Calculated properties

Task: estimate the r2SCAN result for CdNa2Se2 (Cmc21).
Answer: electronic part of the relative permittivity at the r²SCAN level 4.99

In the lab, Cu2GeSe4Zn (I-42m) shows a volume of 21.73 Å³/atom (diffraction).
Q: What does HSEsol give for PMCA Cu2GeSe4Zn?
A: The average volume per atom is 21.3 Å^3/atom.

Experimentally, NbSi2 (P6422) has a density of 5.7 g/cm³ (X-ray).
Task: estimate the r2SCAN result for C40 NbSi2 (P6422).
Answer: density ρ 5.67 g/cm^3, cohesive energy (E_coh) 5.79 eV/atom and Fermi-level density of states 0.34 per eV per atom

Task: estimate the r2SCAN result for Ni6SbSn (Pmm2).
Answer: density ρ 9.82 g/cm^3, energy above the convex hull of competing phases 17 meV atom⁻¹, cohesive energy (E_coh) 4.33 eV/atom and Fermi-level density of states 0.63 per eV per atom

Experiment gives CaO5SiTi (C2/c) a volume of 11.43 Å³/atom (diffraction).
Q: What does r2SCAN give for CaO5SiTi (C2/c)?
A: The average volume per atom is 11.5 Å^3/atom.

Q: What does r2SCAN give for BRh3 (Pnma)?
A: The net magnetic moment μ is 0.00 Bohr magnetons per atom.

Q: What does r²SCAN+U give for BeF6Fr2V (Pmc21)?
A: The average volume per atom is 19.8 Å^3/atom.

Task: estimate the r2SCAN result for Co3Fe3O8 (R-3m).
Answer: E_f -1.46 eV/atom

Task: estimate the r²SCAN+rVV10 result for KCu4Sb2Se2 (P4/mmm).
Answer: average volume per atom 20.7 Å^3/atom

Q: What does PBE give for Ni2Ga3Sb2 (R-3m)?
A: The density ρ is 6.59 g/cm^3, the energy above the convex hull of competing phases is 84 meV atom⁻¹, the cohesive energy (E_coh) is 3.46 eV/atom and the Fermi-level density of states is 0.40 per eV per atom.

Q: What does r²SCAN+rVV10 give for BaS3Si (P212121)?
A: The net magnetic moment μ is 0.00 Bohr magnetons per atom.

Q: What does r²SCAN+rVV10 give for CsBiF4 (P-3m1)?
A: The net magnetic moment μ is 0.00 Bohr magnetons per atom.